DFT results

We ran CHGNet 0.3.0 (machine-learned potential) on a 2D slab of niobium(IV) selenide (lattice fixed to that of MoSe2) and found that its minimum optical phonon frequency ω_min at the Γ point (imaginary modes negative) is 96.03 cm-1.
We ran TPSS on hafnium germanate in P-4m2 and found that its conduction-band effective mass is 0.24 m_e.
We ran MACE-MPA-0 (machine-learned potential) on Ni2PAs in C2/m and found that its ΔHf is -0.35 eV per atom.
We ran optB88-vdW on WMoSe2Te2 in P-6m2 (remark: doubtful: the gap is so narrow that the bands may be inverted) and found that its conduction-band effective mass is 0.71 m_e.
We ran HSE06@PBE on a 2D slab of molybdenum(IV) selenide (biaxially strained in plane by +0.5%) and found that its IP is 5.43 eV.
We ran DFT-PBEsol on InGaSbBi in R3m and found that its mean atomic volume is 33.2 Å^3/atom.
When rock-salt AgCl in Fm-3m (-2% biaxial strain in the (111) plane) is calculated with GFN1-xTB (tight binding), the strain energy is 0.766 meV/atom and the average in-plane stress (tensile positive) is -0.278 GPa.
We ran PET-MAD-S 1.6 (machine-learned potential) on titanium in P6/mmm and found that its C44 is 50.23 GPa, its Poisson's ratio (Hill) is 0.271, its aggregate compressional wave velocity VP is 6.194 km/s, its transverse acoustic velocity vT in polycrystalline form is 3.472 km/s and its ΘD (elastic) is 446.3 K. Experiment gives Ti (P6/mmm) a C44 of 70.5 GPa (300 K, measured polycrystal stiffness). Experiment gives Ti (P63/mmc) a Poisson's ratio of 0.32 (298 K), a longitudinal speed of sound of 6100 m/s (298 K) and a transverse speed of sound of 3.12 km/s (commercially pure). Experiment gives Ti (phase not stated) a Debye temperature of 420 K (calorimetric, from low-temperature heat capacity).